Q: What does r²SCAN give for barium cyanamide (R$\bar{3}$m) (-1% biaxial strain in the (0001) plane)?
A: The calculated E$_{g}$ is 3.28 eV.

Task: estimate the HSEsol result for Be$_{2}$ZnCdTe$_{4}$ (Pc) (remark: without LO-TO splitting).
Answer: highest-frequency Γ mode without LO–TO splitting 477 cm⁻¹

Q: What does PBEsol give for Ti2VC3 (P-3m1)?
A: The minimum optical phonon frequency ω$_{min}$ at the Γ point (imaginary modes negative) is 196.8 cm⁻¹, the phonon contribution to the basal-plane electrical resistivity at room temperature is 29.85 μΩ-cm, the phonon-induced electrical resistivity in the c direction at room temperature is 23.90 μΩ-cm, the λ$_{ep}$ is 0.465 and the average distance an electron travels between collisions at room temperature is 5.210 nm.

Q: What does r2SCAN+D3(BJ) give for thorium nitride bromide (P4/nmm) (-1% biaxial strain in the (001) plane)?
A: The atomic volume is 21.4 Å³ per atom.

Q: What does PBEsol give for LaSF (R-3m)?
A: The minimum optical phonon frequency ω$_{min}$ at the Γ point (imaginary modes negative) is 34.79 cm⁻¹, the κ$_{l}$,avg (300 K) is 4.334 W/mK, the lattice contribution to the thermal conductivity normal to the c axis at room temperature is 4.747 W/mK, the lattice thermal conductivity in the c direction at room temperature is 3.508 W/mK and the directionally averaged lattice thermal conductivity at room temperature without isotope scattering is 4.338 W/mK.

Q: What does PBEsol give for rutile hafnium oxide?
A: The atomic volume is 12.3 Å³ per atom.
Experimentally, HfO2 (P21/c) has a volume of 11.53 Å³/atom (diffraction).

Task: estimate the r²SCAN result for LiCa$_{2}$AgBr$_{6}$ (R3) (remark: without LO-TO splitting).
Answer: highest-frequency Γ mode without LO–TO splitting 228 cm⁻¹

Task: estimate the EAM (force field) result for TiTa$_{4}$ (R$\bar{3}$m) (-3.6% biaxial strain in the (0001) plane, other dimensions held) (remark: without LO-TO splitting).
Answer: highest-frequency Γ mode without LO–TO splitting 265 cm⁻¹

Task: estimate the rVV10 result for AgGaP$_{2}$Se$_{5}$S (P1) (remark: doubtful: the gap is so narrow that the bands may be inverted).
Answer: electron effective mass m* 0.17 mₑ

Q: What does r²SCAN give for Zr$_{6}$Zn$_{2}$AlIn$_{3}$ (I4mm) (on the lattice of Ti6Zn2AlIn3) (remark: without LO-TO splitting)?
A: The highest-frequency Γ mode without LO–TO splitting is 337 cm⁻¹.

Q: What does SCAN+rVV10 give for sulfur (Cmcm) (at 6 GPa)?
A: The atomic volume is 19.6 Å³ per atom.
Experimentally, S (Fddd) at ambient pressure has a volume of 25.76 Å³/atom (298 K, diffraction).

Q: What does PBEsol give for KLaO2 (R-3m) (at 7.5 GPa)?
A: The lattice parameter a is 3.622 Å, the c-axis lattice parameter is 17.55 Å, the crystal density is 5.247 g cm⁻³, the ⟨d$_{NN}$⟩ is 2.482 Å, the minimum distance from O to its nearest neighbors is 2.401 Å and the maximum distance from O to its first-shell neighbors is 2.401 Å.
Measurements on KLaO2 (R-3m) at ambient pressure find a = 3.7, c = 18.71 Å (diffraction). Measurements on KLaO2 (α-NaFeO2 type, R-3m) at ambient pressure find a density of 4.72 g/cm³ (X-ray density).

Task: estimate the PBEsol result for Li$_{2}$SnMg$_{2}$Te$_{4}$ (C2/m).
Answer: formation energy from the elements -0.66 eV/atom

Task: estimate the HSE06 result for Sc$_{4}$InAl$_{3}$N$_{8}$ (R3m).
Answer: atomic volume 10.3 Å³ per atom

Task: estimate the LDA (VWN) result for Sc8Zr2ZnHg (I4/mmm).
Answer: electronic DOS in a window of about ±0.4 eV centered on the Fermi energy 1.440 states/eV per atom

Q: What does r²SCAN give for HfTi2Pt4Bi4 (I-42m) (remark: doubtful)?
A: The direction-averaged hole mass m$_{h}$ (harmonic mean) is 0.682 mₑ.